Computed values

[HSE06] NaZn3ScS5 in P-3m1: computed energy gap = 2.71 eV
[HSE06] Li5N2H in Imm2: computed energy gap = 2.24 eV
[HSE06] CsCuMnTe2 in I-4m2: computed energy gap = 2.40 eV
[r2SCAN+rVV10] SnTe in Pm-3m: computed energy gap = 0.00 eV; vs lab value: SnTe (Fm-3m): band gap 0.2 eV
[HSE06] Na2CdSe2 in I-42d: computed energy gap = 2.24 eV
[DD-r2SCANH with spin-orbit coupling] ordered Sn0.5Ge0.5F2 in C2221: computed energy gap = 5.97 eV
[r²SCAN] MgPH in C2: computed energy gap = 2.51 eV
[HSE06] Sr2YH7 in Imm2: computed energy gap = 1.28 eV
[HSE06] CrO3 in P3121: computed energy gap = 3.29 eV; vs lab value: CrO3 (Ama2): optical gap 2.0 eV (crystalline)
[DD-r2SCANH with spin-orbit coupling] AgMoO2(AsO4) in P21/c: computed energy gap = 3.81 eV
[r²SCAN] NaAsS2 in P21/c: computed energy gap = 1.64 eV; vs lab value: band gap 2.23 eV
[r²SCAN] PbV2O6 in C2/m: computed energy gap = 2.17 eV; vs lab value: PbV2O6 (Pnma): band gap 2.6 eV
[HSE06] ordered NaAsSe0.5S1.5 in P1: computed energy gap = 2.03 eV
[PBEsol] Li2PtNbO2 in P-6m2: computed energy gap = 0.00 eV
[r²SCAN] MgPdAs in I4/mmm: computed energy gap = 0.00 eV
[r2SCAN+rVV10] 2H-LiNbS2 in P63/mmc: computed energy gap = 0.81 eV
[r²SCAN] ordered Mg0.25Hg0.5Zn0.25S in P2221: computed energy gap = 1.03 eV
[HSE06] TlReO4 in Pnma: computed energy gap = 4.28 eV
[DD-r2SCANH with spin-orbit coupling] KAsH2 in C2: computed energy gap = 4.27 eV
[r²SCAN] Y2HgH2 in I4/mmm: computed energy gap = 0.00 eV
[DD-r2SCANH with spin-orbit coupling] KSbH2 in C2: computed energy gap = 3.42 eV
[HSE06] PbAlI5 in I-4: computed energy gap = 2.68 eV
[HSE06] LiLaSnSe4 in Ama2: computed energy gap = 2.51 eV
[r²SCAN] Nb3GeH in P42/mmc: computed energy gap = 0.00 eV
[r²SCAN] Sr2(NO3)(OH)3 in P-62m: computed energy gap = 3.37 eV
[HSE06] Pb(N3)Br in Pnma: computed energy gap = 3.51 eV
[DD-r2SCANH with spin-orbit coupling] BaScO2(OH) in Pmc21: computed energy gap = 5.94 eV
[r²SCAN] LiMgPdSb in F-43m: computed energy gap = 0.00 eV
[r2SCAN+rVV10] CaPdBr6 in R-3: computed energy gap = 0.90 eV
[HSE06] PdSnS in P213: computed energy gap = 0.35 eV
[r2SCAN+rVV10] TiPdGe in F-43m: computed energy gap = 0.75 eV
[r²SCAN] Ti2TaH2 in I4/mmm: computed energy gap = 0.00 eV